Simulation summary

ZnMn2N3 (space group R3m) was studied in DFT (r2SCAN) (remark: the magnetic order is undecided), where its net magnetic moment μ equals 0.00 μ_B/atom. Mg5TeSe4 (space group I4/mmm) was studied in DFT (r2SCAN), where its net magnetic moment μ equals 0.00 μ_B/atom. Within G₀W₀@r2SCAN, Ba3H2Si2O6 (space group R-3m) is found to have a calculated QP gap at the G0W0 level of 7.00 eV. WO3 (space group P6/m) was studied in DFT (PBEsol), where its volume equals 14.3 Å^3/atom. In experiments on WO3 (P21/c), the volume is 13.22 Å³/atom (diffraction). Within hybrid DFT (HSE06), PaCu2RbS4 (space group Ama2) is found to have a calculated direct band gap of 1.69 eV. RuAsP (space group Pmn21) (elements: metals) was studied in DFT (r2SCAN), where its formation energy of the most stable exchange antisite pair equals 5.74 eV. Within r2SCANh, Rh2LiO4 (space group P2/m) is found to have a volume of 10.8 Å^3/atom. A (30-32) slab of Ga6La2Ca (space group P6/mmm) was studied in DFT (r2SCAN), where its electron work function equals 3.63 eV.